compound; symmetry; theory; volume [Å³/atom]; observed
Cu2As; P4/nmm; optB86b-vdW; 14; volume 14.21 Å³/atom (diffraction)